Relaxed structures from a DFT study of C on O's site in ZrSiO4 (I41/amd)

They can include metastable forms and reference structures, such as a clean host or a free molecule. Learned potentials proposed many of the starting structures, and made any amorphous part.

A periodic cell (CO63Si16Zr16, charge +3, atomic moments summing to 0.6 μB), relaxed in HSE06:
96
Lattice="6.6226 -6.6226 5.988 6.6226 6.6226 5.988 -6.6226 -6.6226 5.988" pbc="T T T"
O -1.253 -1.767 2.723
O 1.186 -1.589 2.662
Si -0.018 -1.631 3.764
Zr 3.412 1.572 3.905
O 3.285 -2.879 4.151
O 3.284 -0.459 4.217
O -0.007 -0.383 4.818
O 0.042 -2.838 4.856
Zr 0.023 -4.936 5.256
Si 3.276 -1.697 5.259
O -4.571 -5.15 5.701
O 4.537 -4.974 5.702
O -2.105 -4.903 5.732
O 2.101 -4.929 5.663
O 2.157 1.63 5.749
O 4.578 1.61 5.73
O 4.508 -1.695 6.311
O 2.092 -1.682 6.362
Zr 6.544 -1.556 6.614
Si -3.345 -5.067 6.73
Si 3.297 -4.982 6.756
Zr 0.034 -1.653 6.755
Si 3.37 1.631 6.825
Zr 6.605 4.891 6.781
O 6.884 -3.623 7.09
O -0.006 -6.164 7.157
O 0.008 -3.726 7.184
O 6.686 0.424 7.2
O 6.625 2.841 7.177
C 6.15 -6.092 7.501
O -3.708 -3.736 7.748
O 3.176 -6.207 7.819
O -3.272 -6.149 7.91
O 3.355 -3.792 7.871
O 3.358 0.41 7.874
O 3.349 2.852 7.878
Zr -3.323 -8.29 8.228
Si -0.02 -4.954 8.234
Zr 3.296 -8.308 8.259
Si 7.938 -3.646 8.275
Zr 3.309 -1.67 8.279
Si 6.639 1.644 8.277
O 5.63 -5.589 8.444
O 1.201 -8.257 8.641
O -1.239 -8.245 8.645
O 5.449 -1.626 8.612
O -1.168 -1.612 8.683
O 1.24 -1.628 8.707
O 7.871 -2.05 8.803
O 1.182 -4.958 9.341
O -1.234 -4.911 9.312
O 7.872 1.66 9.322
O 7.912 -4.733 9.435
O 5.432 1.644 9.364
Si -0.019 -8.246 9.701
Zr 3.188 -5.005 9.704
Zr 9.948 1.685 9.743
Si 6.524 -1.699 9.8
Si 0.038 -1.613 9.794
Zr 3.319 1.642 9.77
O 10.043 -2.888 10.128
O 9.912 -0.446 10.146
O 3.223 -9.514 10.23
O 3.319 -7.071 10.163
O 3.329 -2.898 10.167
O 3.351 -0.459 10.172
O -0.028 -9.449 10.785
O -0.034 -7.017 10.779
O 0.005 -2.869 10.826
O 6.443 -2.939 10.823
O 6.681 -0.46 10.798
O -0.008 -0.42 10.9
Zr -0.011 -11.541 11.238
Si 3.311 -1.673 11.247
Si 9.94 -1.685 11.229
Si 3.285 -8.271 11.269
Zr 0.036 -4.928 11.261
Zr 6.724 -4.972 11.357
O 4.575 -4.987 11.52
O 2.126 -4.965 11.646
O 4.529 -8.3 12.34
O 2.091 -1.651 12.327
O 8.696 -1.746 12.271
O 4.525 -1.625 12.325
O 11.135 -1.64 12.335
O 2.094 -8.167 12.384
Si 3.394 -4.935 12.669
Zr 6.614 -1.641 12.752
O 6.645 -6.174 13.182
O 6.643 -3.757 13.176
O 3.397 -6.137 13.784
O 3.379 -3.735 13.76
Zr 3.47 -8.121 14.237
Si 6.642 -4.961 14.271
O 5.415 -4.962 15.332
O 7.858 -4.964 15.334

A periodic cell (CO63Si16Zr16, charge +2), relaxed in HSE06:
96
Lattice="6.6226 -6.6226 5.988 6.6226 6.6226 5.988 -6.6226 -6.6226 5.988" pbc="T T T"
C -0.002 -0.299 1.974
O -1.082 -1.182 2.604
O 1.082 -1.185 2.602
Si 0.001 -1.524 3.846
Zr 3.323 1.677 3.755
O 3.231 -2.837 4.116
O 3.323 -0.428 4.154
O 0 -2.855 4.684
O 0.001 -0.372 4.928
Zr 0 -4.975 5.217
Si 3.303 -1.647 5.231
O -4.545 -5.003 5.647
O 4.545 -5.004 5.647
O -2.101 -4.944 5.646
O 2.101 -4.945 5.646
O 2.113 1.688 5.697
O 4.557 1.659 5.653
O 4.536 -1.699 6.291
O 2.087 -1.642 6.307
Zr 6.624 4.697 6.526
Si -3.321 -4.956 6.724
Si 3.321 -4.956 6.724
Zr 6.623 -1.718 6.746
Si 3.344 1.672 6.744
Zr 0 -1.617 6.777
O 0 -6.167 7.118
O 6.623 -4.096 7.116
O 0 -3.725 7.126
O 6.623 0.352 7.144
O 6.623 2.786 7.174
O -3.332 -6.177 7.799
O 3.332 -6.177 7.8
O -3.312 -3.745 7.806
O 3.312 -3.745 7.806
O 3.343 0.448 7.813
O 3.37 2.898 7.816
Zr -3.235 -8.246 8.218
Zr 3.236 -8.247 8.219
Si 0 -4.951 8.199
Zr 3.317 -1.656 8.22
Si 6.623 1.549 8.235
Si 6.623 -5.074 8.401
O -1.211 -8.275 8.646
O 1.212 -8.275 8.646
O 5.418 -1.723 8.627
O 7.829 -1.723 8.628
O -1.22 -1.61 8.633
O 1.221 -1.61 8.633
O -1.213 -4.997 9.28
O 1.213 -4.997 9.28
O 5.41 1.607 9.304
O 7.836 1.607 9.304
O 5.384 -4.89 9.408
O 7.861 -4.89 9.408
Si 0 -8.295 9.723
Zr 3.3 -4.945 9.744
Si 6.623 -1.667 9.717
Si 0 -1.624 9.687
Zr 3.331 1.651 9.723
Zr 9.915 1.651 9.722
O 3.392 -9.459 10.104
O 3.299 -7.05 10.143
O 3.29 -2.863 10.144
O 9.957 -2.863 10.145
O 3.319 -0.437 10.144
O 9.927 -0.437 10.144
O 0 -2.92 10.678
O 0 -9.511 10.806
O 0 -7.099 10.806
O 6.623 -2.835 10.841
O 0 -0.446 10.819
O 6.623 -0.429 10.77
Zr 0 -11.575 11.124
Si 3.32 -8.27 11.218
Zr 0 -5.061 11.169
Si 3.308 -1.65 11.219
Si 9.938 -1.65 11.22
Zr 6.622 -4.891 11.309
O 2.066 -4.963 11.641
O 4.51 -4.936 11.686
O 2.087 -8.322 12.279
O 4.536 -8.263 12.295
O 2.092 -1.682 12.306
O 11.154 -1.682 12.307
O 4.525 -1.636 12.302
O 8.721 -1.636 12.303
Si 3.278 -4.951 12.732
Zr 6.623 -1.619 12.69
O 6.623 -6.148 13.174
O 6.622 -3.701 13.159
O 3.279 -6.175 13.802
O 3.253 -3.725 13.804
Zr 3.307 -8.279 14.208
Si 6.623 -4.925 14.218
O 5.401 -4.924 15.284
O 7.845 -4.923 15.284

A periodic cell (CO63Si16Zr16, charge +1, atomic moments summing to 0.5 μB), relaxed in HSE06 with forces of up to 0.23 eV/Å left:
96
Lattice="6.6226 -6.6226 5.988 6.6226 6.6226 5.988 -6.6226 -6.6226 5.988" pbc="T T T"
O -1.03 -1.087 2.57
O 1.289 -1.769 2.66
Zr 3.289 1.653 3.742
Si 0.14 -1.551 3.754
O 3.367 -2.887 4.166
O 3.313 -0.451 4.16
O -0.11 -2.812 4.727
O 0.118 -0.374 4.844
Zr -0.02 -4.947 5.219
Si 3.335 -1.669 5.237
O 2.088 -4.945 5.649
O 4.532 1.637 5.648
O -4.568 -5.009 5.66
O -2.122 -4.961 5.653
O 4.533 -5.009 5.657
O 2.1 1.689 5.677
O 2.101 -1.685 6.293
O 4.549 -1.667 6.319
Zr 6.707 4.8 6.607
Si -3.341 -4.977 6.732
Si 3.307 -4.962 6.729
Zr 6.638 -1.707 6.744
Zr 0.006 -1.619 6.733
Si 3.324 1.665 6.737
O -0.004 -6.157 7.128
O 6.606 -3.967 7.113
O -0.013 -3.722 7.13
O 6.633 0.375 7.16
O 6.562 2.806 7.155
C 6.201 -6.656 7.711
O -3.351 -6.193 7.811
O 3.312 -6.173 7.816
O -3.321 -3.756 7.804
O 3.309 -3.748 7.804
O 3.313 0.443 7.807
O 3.344 2.884 7.818
Zr -3.268 -8.292 8.227
Zr 3.256 -8.253 8.212
Si -0.015 -4.944 8.21
Zr 3.323 -1.66 8.22
Si 6.611 1.591 8.232
Si 6.524 -4.986 8.376
O -1.196 -8.263 8.646
O 5.426 -1.707 8.647
O 7.842 -1.703 8.635
O -1.21 -1.625 8.642
O 1.228 -1.625 8.627
O 1.229 -8.271 8.651
O -1.232 -4.981 9.287
O 1.199 -4.971 9.29
O 5.396 1.618 9.306
O 7.824 1.659 9.309
O 7.815 -4.915 9.356
O 5.357 -4.744 9.463
Si 0.009 -8.283 9.726
Si 6.639 -1.65 9.729
Si 0.015 -1.639 9.698
Zr 3.315 1.648 9.723
Zr 9.914 1.645 9.73
Zr 3.282 -4.942 9.758
O 3.403 -9.462 10.105
O 3.314 -7.052 10.14
O 3.296 -2.861 10.143
O 9.948 -2.879 10.145
O 3.339 -0.434 10.133
O 9.95 -0.451 10.16
O 0.019 -2.9 10.729
O 0.002 -9.51 10.794
O 0.013 -7.086 10.813
O 0.029 -0.44 10.81
O 6.632 -0.409 10.776
O 6.667 -2.82 10.853
Zr -0.024 -11.579 11.138
Si 3.334 -8.27 11.217
Zr -0.021 -5.022 11.194
Si 9.957 -1.673 11.231
Si 3.346 -1.645 11.209
Zr 6.616 -4.896 11.285
O 2.065 -4.957 11.653
O 4.508 -4.994 11.694
O 2.099 -8.328 12.274
O 4.537 -8.237 12.304
O 2.13 -1.656 12.281
O 11.16 -1.73 12.325
O 4.553 -1.645 12.291
O 8.734 -1.634 12.31
Si 3.28 -4.979 12.74
Zr 6.632 -1.616 12.708
O 6.625 -6.161 13.152
O 6.615 -3.716 13.161
O 3.252 -6.196 13.815
O 3.301 -3.757 13.807
Zr 3.319 -8.29 14.221
Si 6.618 -4.945 14.215
O 5.4 -4.967 15.287
O 7.839 -4.937 15.284

A periodic cell (CO63Si16Zr16, atomic moments summing to 1.1 μB), relaxed in HSE06 with forces of up to 0.35 eV/Å left:
96
Lattice="6.6226 -6.6226 5.988 6.6226 6.6226 5.988 -6.6226 -6.6226 5.988" pbc="T T T"
O -1.228 -1.695 2.666
O 1.229 -1.694 2.666
Si 0 -1.654 3.724
Zr 3.312 1.662 3.752
O 3.326 -2.878 4.166
O 3.306 -0.438 4.159
O 0.001 -2.863 4.818
O -0.001 -0.421 4.787
Zr -0.001 -4.958 5.246
Si 3.313 -1.655 5.234
O -4.549 -4.98 5.666
O -2.106 -4.968 5.664
O 2.107 -4.968 5.663
O 4.549 -4.98 5.666
O 2.101 1.649 5.681
O 4.535 1.647 5.66
O 2.096 -1.653 6.307
O 4.529 -1.652 6.311
Si -3.326 -4.969 6.738
Si 3.326 -4.969 6.738
Zr 0 -1.652 6.716
Zr 6.623 -1.654 6.73
Si 3.322 1.651 6.743
Zr 6.624 4.849 6.676
O 6.623 -3.717 7.148
O 6.623 2.809 7.147
O 0 -6.175 7.154
O 0.001 -3.746 7.154
O 6.623 0.407 7.164
C 6.621 -6.289 7.297
O -3.338 -6.181 7.819
O 3.339 -6.181 7.82
O -3.318 -3.748 7.806
O 3.317 -3.748 7.806
O 3.326 0.435 7.818
O 3.322 2.867 7.817
Zr -3.323 -8.282 8.227
Zr 3.323 -8.282 8.229
Si 0 -4.962 8.231
Zr 3.314 -1.658 8.232
Si 6.623 1.618 8.243
Si 6.623 -4.831 8.321
O -1.22 -8.274 8.647
O 1.22 -8.274 8.647
O -1.219 -1.659 8.632
O 1.22 -1.659 8.632
O 5.405 -1.656 8.663
O 7.841 -1.656 8.663
O -1.22 -4.974 9.302
O 1.22 -4.974 9.302
O 5.406 1.644 9.316
O 7.839 1.643 9.316
O 5.395 -4.827 9.381
O 7.85 -4.829 9.381
Si 0 -8.283 9.717
Zr 3.311 -4.96 9.742
Si 0 -1.663 9.699
Si 6.623 -1.641 9.738
Zr 3.315 1.652 9.732
Zr 9.93 1.653 9.73
O 3.318 -7.06 10.148
O 3.305 -2.871 10.148
O 9.941 -2.871 10.148
O 3.297 -9.501 10.154
O 3.308 -0.438 10.151
O 9.938 -0.438 10.151
O 0 -9.499 10.789
O 0 -7.07 10.798
O 0 -2.898 10.759
O 6.624 -2.838 10.838
O 0 -0.447 10.772
O 6.623 -0.417 10.805
Zr 0.001 -11.585 11.171
Si 3.31 -8.278 11.222
Zr 0 -4.994 11.213
Si 3.316 -1.657 11.223
Si 9.93 -1.657 11.223
Zr 6.622 -4.942 11.252
O 2.088 -4.976 11.648
O 4.522 -4.972 11.67
O 2.093 -8.274 12.299
O 4.527 -8.276 12.295
O 2.098 -1.68 12.29
O 11.148 -1.681 12.291
O 4.529 -1.647 12.303
O 8.718 -1.645 12.304
Si 3.3 -4.972 12.731
Zr 6.623 -1.64 12.721
O 6.623 -6.184 13.141
O 6.623 -3.746 13.149
O 3.297 -6.188 13.806
O 3.3 -3.756 13.806
Zr 3.309 -8.282 14.22
Si 6.623 -4.969 14.215
O 5.402 -4.97 15.284
O 7.843 -4.97 15.284

A periodic cell (CO63Si16Zr16, charge -2), relaxed in HSE06:
96
Lattice="6.6226 -6.6226 5.988 6.6226 6.6226 5.988 -6.6226 -6.6226 5.988" pbc="T T T"
O -1.251 -1.732 2.708
O 1.251 -1.732 2.708
Si 0 -1.661 3.724
Zr 3.293 1.66 3.747
O 3.317 -2.864 4.158
O 3.309 -0.429 4.162
O 0 -2.865 4.834
O 0 -0.432 4.794
Zr 0 -4.964 5.239
Si 3.315 -1.65 5.23
O -4.471 -4.903 5.616
O 4.471 -4.901 5.617
O -2.069 -4.977 5.681
O 2.069 -4.976 5.682
O 4.523 1.649 5.655
O 2.098 1.65 5.684
O 2.095 -1.653 6.297
O 4.519 -1.642 6.317
Si -3.308 -4.963 6.734
Si 3.308 -4.962 6.734
Zr 0 -1.657 6.709
Zr 6.623 -1.666 6.725
Si 3.321 1.651 6.743
Zr 6.623 5.056 6.697
C 6.623 -6.219 7.132
O 6.623 2.832 7.142
O 0 -6.193 7.168
O 0 -3.758 7.159
O 6.623 0.415 7.173
O 6.623 -3.625 7.268
O -3.321 -6.178 7.812
O 3.322 -6.177 7.813
O -3.314 -3.746 7.811
O 3.313 -3.745 7.811
O 3.334 0.428 7.806
O 3.314 2.869 7.812
Zr -3.336 -8.281 8.224
Zr 3.336 -8.28 8.224
Si 0 -4.974 8.239
Zr 3.319 -1.653 8.229
Si 6.623 1.649 8.232
Si 6.623 -4.937 8.261
O -1.223 -1.693 8.607
O 1.224 -1.692 8.607
O -1.219 -8.29 8.661
O 1.219 -8.29 8.662
O 5.394 -1.623 8.684
O 7.852 -1.622 8.684
O -1.228 -4.978 9.296
O 1.228 -4.979 9.297
O 5.406 1.653 9.315
O 7.84 1.653 9.316
O 5.406 -4.863 9.39
O 7.839 -4.863 9.39
Si 0 -8.298 9.745
Zr 3.329 -4.962 9.735
Si 0 -1.71 9.677
Si 6.623 -1.637 9.741
Zr 3.291 1.666 9.732
Zr 9.954 1.666 9.732
O 3.305 -9.487 10.147
O 3.32 -2.87 10.146
O 9.925 -2.87 10.145
O 3.314 -7.052 10.151
O 3.306 -0.44 10.153
O 9.942 -0.439 10.153
O 0.001 -2.939 10.717
O 0 -0.476 10.694
O 0 -9.487 10.838
O 0 -7.049 10.789
O 6.623 -2.839 10.836
O 6.622 -0.422 10.817
Si 3.308 -8.273 11.219
Zr 0 -4.96 11.24
Zr 6.623 -4.948 11.236
Si 3.326 -1.658 11.226
Si 9.92 -1.657 11.225
Zr 0 -11.704 11.364
O 2.1 -4.974 11.643
O 4.525 -4.972 11.672
O 2.103 -8.265 12.305
O 4.528 -8.276 12.285
O 2.13 -1.696 12.302
O 11.116 -1.697 12.302
O 4.547 -1.647 12.296
O 8.699 -1.645 12.296
Si 3.302 -4.971 12.731
Zr 6.623 -1.658 12.744
O 6.623 -6.198 13.134
O 6.623 -3.76 13.152
O 3.29 -6.195 13.794
O 3.308 -3.754 13.8
Zr 3.304 -8.276 14.217
Si 6.623 -4.987 14.232
O 5.37 -4.997 15.246
O 7.876 -4.998 15.246

A periodic cell (CO63Si16Zr16, charge -1, atomic moments summing to 0.5 μB), relaxed in HSE06:
96
Lattice="6.6226 -6.6226 5.988 6.6226 6.6226 5.988 -6.6226 -6.6226 5.988" pbc="T T T"
O -1.242 -1.732 2.687
O 1.243 -1.731 2.687
Si 0 -1.657 3.719
Zr 3.3 1.66 3.749
O 3.329 -2.875 4.167
O 3.308 -0.437 4.161
O 0.001 -2.863 4.825
O 0 -0.428 4.788
Zr 0 -4.961 5.245
Si 3.315 -1.654 5.235
O -4.514 -4.953 5.651
O -2.089 -4.974 5.673
O 2.09 -4.973 5.673
O 4.515 -4.951 5.652
O 2.098 1.649 5.681
O 4.527 1.649 5.659
O 2.095 -1.654 6.301
O 4.524 -1.643 6.317
Si -3.315 -4.967 6.739
Si 3.315 -4.967 6.74
Zr 0 -1.659 6.71
Zr 6.623 -1.656 6.732
Si 3.319 1.65 6.744
Zr 6.623 4.943 6.686
C 6.622 -6.23 7.15
O 6.623 2.826 7.148
O 0 -6.188 7.162
O 0 -3.757 7.155
O 6.623 -3.646 7.226
O 6.623 0.417 7.171
O -3.334 -6.182 7.817
O 3.334 -6.182 7.818
O -3.312 -3.748 7.81
O 3.312 -3.747 7.811
O 3.327 0.432 7.814
O 3.316 2.868 7.815
Zr -3.328 -8.282 8.231
Zr 3.329 -8.282 8.231
Si 0 -4.971 8.236
Zr 3.317 -1.657 8.23
Si 6.623 1.637 8.241
Si 6.623 -4.896 8.278
O -1.221 -1.689 8.614
O 1.223 -1.689 8.614
O -1.219 -8.284 8.656
O 1.219 -8.284 8.656
O 5.397 -1.631 8.68
O 7.849 -1.63 8.68
O -1.224 -4.977 9.3
O 1.225 -4.978 9.3
O 5.406 1.65 9.318
O 7.84 1.65 9.318
O 5.4 -4.854 9.374
O 7.846 -4.855 9.374
Si 0 -8.287 9.733
Zr 3.323 -4.963 9.738
Si 0.001 -1.694 9.683
Si 6.623 -1.639 9.741
Zr 3.303 1.656 9.735
Zr 9.943 1.656 9.736
O 3.316 -7.06 10.149
O 3.294 -9.498 10.155
O 3.31 -2.871 10.15
O 9.936 -2.871 10.151
O 3.303 -0.439 10.152
O 9.944 -0.438 10.153
O 0.001 -2.921 10.741
O 0.001 -0.469 10.717
O 0 -9.487 10.819
O 0 -7.053 10.792
O 6.623 -2.843 10.836
O 6.623 -0.422 10.816
Si 3.308 -8.277 11.223
Zr 0 -4.977 11.228
Zr 6.623 -4.951 11.237
Si 3.318 -1.656 11.225
Si 9.929 -1.656 11.226
Zr 0 -11.632 11.256
O 2.096 -4.973 11.648
O 4.525 -4.973 11.669
O 2.099 -8.265 12.305
O 4.528 -8.277 12.289
O 2.107 -1.68 12.297
O 11.139 -1.68 12.297
O 4.534 -1.648 12.302
O 8.713 -1.647 12.302
Si 3.304 -4.972 12.732
Zr 6.623 -1.654 12.733
O 6.623 -6.195 13.137
O 6.623 -3.757 13.151
O 3.297 -6.19 13.803
O 3.308 -3.755 13.804
Zr 3.307 -8.28 14.218
Si 6.623 -4.983 14.223
O 5.389 -4.986 15.271
O 7.858 -4.986 15.269

A periodic cell (CO63Si16Zr16, charge +6), relaxed in DD-RSH-CAM with forces of up to 0.19 eV/Å left:
96
Lattice="6.6226 -6.6226 5.988 6.6226 6.6226 5.988 -6.6226 -6.6226 5.988" pbc="T T T"
O 1.197 -1.66 2.61
O -1.192 -1.635 2.578
Si -0.004 -1.664 3.698
Zr 3.446 1.338 3.925
O 3.349 -2.989 4.122
O 3.348 -0.616 4.197
O 0.004 -2.878 4.782
O -0.006 -0.459 4.781
Zr -0.087 -4.932 5.278
Si 3.315 -1.842 5.261
O 2.567 -5.027 5.554
O -4.601 -5.07 5.688
O 4.574 1.578 5.712
O -2.166 -4.858 5.768
O 2.154 1.512 5.77
O 4.532 -1.839 6.323
O 2.101 -1.727 6.322
O 5.134 -4.875 6.681
Zr 0.041 -1.674 6.721
Zr 6.583 -1.533 6.664
Zr 6.607 4.756 6.732
Si -3.418 -4.983 6.799
Si 3.368 1.595 6.812
Si 3.367 -5.004 6.901
O 0.014 -6.135 7.144
O 0.047 -3.752 7.133
O 6.666 0.42 7.187
O 6.618 2.798 7.167
O 6.811 -3.816 7.591
C 5.765 -4.529 7.813
O 3.365 2.823 7.848
O -3.274 -6.171 7.87
O 3.232 -6.247 7.868
O 3.168 -3.779 7.897
O 3.395 0.397 7.879
Zr -3.314 -8.324 8.196
Zr 3.297 -8.335 8.231
Si -0.011 -4.936 8.234
Zr 3.261 -1.661 8.288
Si 6.609 1.613 8.27
O 7.86 -1.788 8.613
O 5.414 -1.581 8.588
O -1.209 -8.292 8.673
O 1.193 -8.293 8.684
O -1.213 -1.683 8.687
O 1.19 -1.59 8.692
O 5.38 -4.893 8.914
Si 8.126 -3.458 9.042
O 1.162 -4.988 9.342
O -1.234 -4.906 9.293
O 7.809 1.607 9.348
O 5.421 1.626 9.37
O 8.04 -5.017 9.474
Zr 9.851 1.634 9.546
Zr 3.201 -5 9.742
Si 6.546 -1.585 9.692
Zr 3.364 1.633 9.729
Si -0.012 -8.293 9.755
Si -0.006 -1.627 9.776
O 3.281 -9.523 10.146
O 3.341 -7.093 10.134
O 9.554 -2.946 10.073
O 9.948 -0.507 10.061
O 3.327 -2.86 10.151
O 3.32 -0.434 10.194
O 6.88 -3.076 10.286
O -0.053 -7.068 10.813
O 0.013 -2.874 10.816
O 0.004 -9.5 10.862
O 6.604 -0.515 10.85
O -0.039 -0.426 10.916
Zr 0.172 -11.576 10.953
Si 3.304 -8.298 11.2
Zr 6.733 -5.094 11.241
Zr 0.032 -4.967 11.213
Si 3.319 -1.663 11.242
Si 9.824 -1.69 11.183
O 4.571 -4.962 11.499
O 2.111 -4.971 11.61
O 11.085 -1.759 12.203
O 4.53 -8.325 12.29
O 2.095 -8.243 12.28
O 2.096 -1.66 12.313
O 4.551 -1.693 12.303
O 8.651 -1.685 12.294
Si 3.381 -4.937 12.601
Zr 6.614 -1.593 12.845
O 6.609 -3.755 13.037
O 6.582 -6.196 13.118
O 3.357 -6.151 13.688
O 3.328 -3.771 13.716
O 2.827 -10.335 13.833
Zr 3.455 -8.135 14.101
Si 6.589 -4.946 14.133
O 7.837 -4.949 15.198
O 5.425 -4.965 15.297

A periodic cell (CO63Si16Zr16, charge +5, atomic moments summing to 0.6 μB), relaxed in DD-RSH-CAM with forces of up to 0.24 eV/Å left:
96
Lattice="6.6226 -6.6226 5.988 6.6226 6.6226 5.988 -6.6226 -6.6226 5.988" pbc="T T T"
O -1.193 -1.651 2.594
O 1.198 -1.661 2.621
Si -0.004 -1.667 3.707
Zr 3.438 1.419 3.921
O 3.348 -2.956 4.126
O 3.34 -0.568 4.196
O 0.006 -2.884 4.788
O -0.004 -0.469 4.797
Zr -0.062 -4.935 5.277
Si 3.307 -1.795 5.255
O 2.517 -4.998 5.563
O -4.594 -5.07 5.674
O 4.569 1.595 5.715
O -2.157 -4.863 5.765
O 2.144 1.551 5.763
O 4.521 -1.793 6.321
O 2.095 -1.707 6.321
O 5.086 -4.888 6.577
Zr 0.037 -1.668 6.73
Zr 6.563 -1.554 6.675
Zr 6.605 4.775 6.743
Si -3.415 -4.993 6.784
Si 3.357 1.613 6.81
Si 3.395 -4.98 6.879
O 0.021 -6.136 7.148
O 0.051 -3.752 7.136
O 6.667 0.423 7.18
O 6.622 2.805 7.171
O 6.783 -3.777 7.595
O 3.212 -6.234 7.845
C 5.898 -4.846 7.759
O -3.266 -6.165 7.868
O 3.178 -3.761 7.889
O 3.369 0.412 7.877
O 3.359 2.837 7.853
Zr -3.312 -8.305 8.209
Zr 3.303 -8.313 8.233
Si 0.011 -4.937 8.24
Zr 3.271 -1.662 8.285
Si 6.604 1.613 8.267
O 7.852 -1.806 8.603
O 5.407 -1.525 8.6
O -1.205 -8.289 8.68
O 1.196 -8.292 8.69
O -1.21 -1.68 8.692
O 1.194 -1.599 8.693
O 5.352 -4.998 8.909
Si 7.972 -3.535 8.869
O 1.184 -4.982 9.343
O -1.218 -4.91 9.294
O 7.809 1.606 9.343
O 5.42 1.623 9.372
O 8.033 -5.035 9.462
Zr 9.853 1.646 9.564
Zr 3.266 -4.992 9.716
Si 6.549 -1.597 9.692
Zr 3.347 1.642 9.728
Si -0.009 -8.295 9.764
Si 0 -1.634 9.778
O 3.343 -7.093 10.138
O 9.638 -2.926 10.065
O 9.945 -0.487 10.078
O 3.283 -9.518 10.159
O 6.851 -3.104 10.244
O 3.337 -2.852 10.156
O 3.319 -0.429 10.199
O -0.047 -7.07 10.818
O 0.014 -2.874 10.825
O 0.002 -9.502 10.867
O 6.622 -0.535 10.857
O -0.026 -0.436 10.914
Zr 0.139 -11.588 11.012
Si 3.302 -8.293 11.214
Zr 6.717 -5.095 11.216
Zr 0.05 -4.971 11.216
Si 3.323 -1.657 11.248
Si 9.842 -1.698 11.183
O 4.579 -4.963 11.52
O 2.123 -4.968 11.61
O 11.096 -1.732 12.222
O 4.524 -8.326 12.31
O 2.092 -8.239 12.291
O 2.102 -1.655 12.322
O 4.556 -1.686 12.309
O 8.661 -1.701 12.294
Si 3.378 -4.941 12.614
Zr 6.627 -1.598 12.853
O 6.604 -3.751 13.048
O 6.583 -6.19 13.126
O 3.352 -6.154 13.707
O 3.329 -3.768 13.727
O 2.809 -10.35 13.82
Zr 3.439 -8.154 14.14
Si 6.589 -4.943 14.149
O 7.824 -4.948 15.222
O 5.417 -4.965 15.314

A periodic cell (CO63Si16Zr16, charge +4), relaxed in DD-RSH-CAM with forces of up to 0.23 eV/Å left:
96
Lattice="6.6226 -6.6226 5.988 6.6226 6.6226 5.988 -6.6226 -6.6226 5.988" pbc="T T T"
O 1.189 -1.615 2.64
O -1.199 -1.647 2.674
Si 0.013 -1.639 3.763
Zr 3.409 1.559 3.899
O 3.304 -2.88 4.154
O 3.293 -0.472 4.208
O 0.023 -2.841 4.84
O 0.029 -0.395 4.807
Zr 0.031 -4.948 5.246
Si 3.285 -1.699 5.255
O 2.14 -4.942 5.644
O -4.57 -5.133 5.672
O -2.113 -4.924 5.714
O 2.158 1.633 5.742
O 4.566 1.61 5.723
O 4.598 -4.989 5.753
O 4.51 -1.694 6.306
O 2.103 -1.682 6.356
Zr 6.542 -1.573 6.611
Si -3.349 -5.071 6.711
Si 3.315 -4.981 6.752
Zr 0.039 -1.658 6.755
Si 3.364 1.634 6.818
Zr 6.62 4.803 6.763
O 0 -6.154 7.137
O 6.873 -3.731 7.091
O 0.005 -3.736 7.17
O 6.676 0.413 7.188
O 6.625 2.815 7.169
O -3.703 -3.744 7.725
O 3.225 -6.203 7.815
O -3.295 -6.148 7.888
O 3.337 -3.799 7.87
O 3.354 0.425 7.872
O 3.356 2.851 7.87
C 5.991 -5.936 7.962
Zr -3.304 -8.293 8.22
Zr 3.285 -8.303 8.248
Si -0.032 -4.955 8.22
Si 7.962 -3.657 8.247
Zr 3.307 -1.666 8.276
Si 6.643 1.617 8.27
O 1.199 -8.254 8.627
O -1.217 -8.248 8.626
O 5.456 -1.659 8.603
O -1.155 -1.6 8.698
O 1.231 -1.616 8.714
O 5.469 -5.429 8.827
O 7.852 -2.074 8.757
O 1.155 -4.968 9.334
O -1.237 -4.922 9.3
O 7.865 1.647 9.315
O 7.919 -4.738 9.409
O 5.445 1.642 9.354
Si -0.012 -8.24 9.686
Zr 3.135 -4.988 9.729
Zr 9.934 1.681 9.734
Si 6.532 -1.716 9.782
Si 0.042 -1.603 9.808
Zr 3.342 1.642 9.754
O 10.033 -2.886 10.12
O 9.936 -0.455 10.142
O 3.27 -9.496 10.206
O 3.311 -7.069 10.161
O 3.319 -2.885 10.162
O 3.346 -0.463 10.165
O -0.016 -9.444 10.766
O -0.033 -7.035 10.778
O 0.012 -2.861 10.836
O 6.471 -2.939 10.817
O 6.68 -0.476 10.774
O 0.004 -0.425 10.945
Zr 0.016 -11.507 11.132
Zr 0.019 -4.954 11.243
Si 3.311 -1.669 11.24
Si 9.955 -1.689 11.223
Si 3.291 -8.267 11.26
Zr 6.723 -4.967 11.365
O 4.552 -4.978 11.54
O 2.113 -4.962 11.652
O 4.523 -8.28 12.342
O 2.098 -1.658 12.322
O 8.721 -1.727 12.272
O 11.15 -1.654 12.328
O 4.518 -1.634 12.317
O 2.091 -8.202 12.362
Si 3.377 -4.937 12.676
Zr 6.621 -1.635 12.723
O 6.637 -6.168 13.171
O 6.643 -3.759 13.161
O 3.375 -6.135 13.787
O 3.362 -3.747 13.769
Zr 3.487 -8.117 14.237
Si 6.637 -4.957 14.242
O 5.428 -4.958 15.317
O 7.84 -4.949 15.317
